B₂Ir₂LaN [I4/mmm], ε_[001] = +1.6%, uniaxial by HSE03 → volume per atom 12.7 Å³ per atom
alpha-CW₂ [P3̄m1] by DFT-PBEsol → basal-plane ρe-ph at 300 K 17.57 μΩ cm, ρc (phonon-limited, 300 K) 10.25 μΩ cm, electron-phonon coupling strength λ 0.677, electron mean free path at 300 K 5.382 nm; vs lab value: CW2 (hexagonal): resistivity 81 μΩ cm
Ir₂NiPt [Pmmm] by DFT-HSE06 → computed energy band gap 0.00 eV
MnNiPdSe₆ [P312] by PBEsol+SOC (remark: not the ground state) → N(E) within ~0.2 eV of EF 0.422 states/eV per atom, highest spin moment of any atom 2.881 μB, maximum absolute local orbital moment 0.034 μB
Hf3S2SeTe3 [R3] by mBEEF (remark: doubtful: it includes the strain energy of another functional's geometry) → formation energy -1.23 eV/atom
Au₃SbSe₄ [P4̄3m] by PET-MAD-S 1.6 (machine-learned potential) (remark: without LO-TO splitting) → highest-frequency Γ mode without LO–TO splitting 144 cm^-1
LuMo2Si2 [I4/mmm] by PET-OMat-S (machine-learned potential) (remark: without LO-TO splitting) → highest-frequency Γ mode without LO–TO splitting 468 cm^-1
B4N2PAs [R3m] by DFT-PBEsol (remark: without LO-TO splitting) → highest-frequency Γ mode without LO–TO splitting 1061 cm^-1
AsNa₆PS₈ [Pm] by DFT-PBEsol → ε(0) 6.0
Pt₂SSe₅Ti [P3m1] by r2SCAN+D3(BJ) → wavenumber of the lowest-lying optical phonon at the Brillouin zone centre (negative if imaginary) 23.10 cm^-1
CuNbO₆V [P1] by DFT-HSE06 (remark: doubtful: the cell and its end members may not have kept one structure) → mixing enthalpy with respect to P1̄ CuV₂O₆ and P1̄ CuNb₂O₆ 23.69 meV atom⁻¹
orthorhombic SeSn [Pnma] by r2SCAN+rVV10 → lattice parameter a 11.58 Å, unit cell dimension b 4.124 Å, cell length c 4.573 Å, volumetric mass density 6.014 g/cm^3, average nearest-neighbour interatomic distance 2.753 Å, minimum first-shell distance around Se 2.753 Å; vs lab value: a = 11.497, b = 4.151, c = 4.452 Å (powder XRD, on the paper's own axes), density 6.179 g/cm³ (273 K)
CsLiCdO2 [P3m1] by vdW-DF-cx → conduction-band effective mass 0.29 mₑ
CdO₄Sc₂ [P4̄2m] by B3LYP (remark: without LO-TO splitting) → highest-frequency Γ mode without LO–TO splitting 653 cm^-1
Li8Po3Te [Pm-3m] by DFT-PBEsol → volume per atom 23.9 Å³ per atom
GaIn₃S₂Se₂ [R3m], ε_[112̄0] = -1.5%, uniaxial by rVV10 → wavenumber of the lowest-lying optical phonon at the Brillouin zone centre (negative if imaginary) 19.48 cm^-1
F₆FrRu [R3̄] by r2SCAN+rVV10 → formation energy -2.41 eV/atom
AlGaN₃Sc [P3̄m1] by DFT-PBEsol → elastic stiffness coefficient c13 89.37 GPa, elastic stiffness coefficient c33 523.6 GPa, elastic stiffness coefficient c44 145.5 GPa, Hill-averaged Poisson ratio 0.217, aggregate compressional wave velocity VP 9.185 km s⁻¹, transverse sound velocity vt of the polycrystalline aggregate 5.522 km s⁻¹
AuFO₂Sr₂ [R3̄m] by DFT-PBEsol → Voigt–Reuss–Hill shear modulus 11.58 GPa, E_Hill 32.53 GPa, elastic stiffness coefficient c11 85.95 GPa, elastic stiffness coefficient c12 67.45 GPa, elastic stiffness coefficient c13 43.66 GPa
Al₂Ir₃Mn [P3̄m1] by DFT-HSE06 → volume per atom 13.6 Å³ per atom
F₆MnPb [R3̄] by SevenNet-0 (machine-learned potential) → wavenumber of the lowest-lying optical phonon at the Brillouin zone centre (negative if imaginary) 72.43 cm^-1
Al₂GaIr₆Zn₃ [Immm], +1.2% shear, axes [001] and [010] by DFT-PBEsol → computed energy band gap 0.00 eV
Pb₃S₂Se₄Sn₃ [C2], biaxially strained by +1% in the (010) plane by DFT-r2SCAN → volume per atom 28.1 Å³ per atom
Si₂TiZr₂ [P4/mbm] by DFT-PBEsol → N(E) within ~0.2 eV of EF 0.988 states/eV per atom, Voigt–Reuss–Hill shear modulus 98.61 GPa, E_Hill 241.7 GPa, elastic stiffness coefficient c11 272.9 GPa, elastic stiffness coefficient c12 75.81 GPa, elastic stiffness coefficient c13 101.9 GPa
BrIS₂V [P1̄], fixed NbS₂IBr cell by DD-PBE0+SOC → computed smallest valence-to-conduction band gap at the same k-point 1.908 eV
Mo₃Zn [Pm3̄n] by mBEEF → formation energy 0.05 eV/atom
CoGaMn₂ [F4̄3m] by DFT-HSE06 (remark: doubtful: the run may have ended in a false, metastable or unconverged electronic or spin state) → wavenumber of the lowest-lying optical phonon at the Brillouin zone centre (negative if imaginary) 142.6 cm^-1
BeO [P42/mnm] by MACE-MPA-0 (machine-learned potential) → formation energy -2.89 eV/atom; vs lab value: BeO (wurtzite, P63mc): formation enthalpy -609.6 kJ/mol (298 K)
GaInLa₂O₆ [R3̄] by DFT (LDA) → orientationally averaged electronic relative permittivity εr,∞ 5.011, directionally averaged long-wavelength refractive index 2.239, Δn (ne − no) -0.100
CuFr₂I₆Mo [Fm3̄m] by B1WC (remark: not the ground state) → net magnetization 0.30 μ_B/atom
Cu₂PdTi [Pmmn] by MACE-MPA-0 (machine-learned potential) → formation energy -0.31 eV/atom
Ba2LaRuO6 [R-3], -1.5% biaxial strain in the (0001) plane by DFT-PBEsol (remark: not the ground state; without LO-TO splitting) → highest-frequency Γ mode without LO–TO splitting 746 cm^-1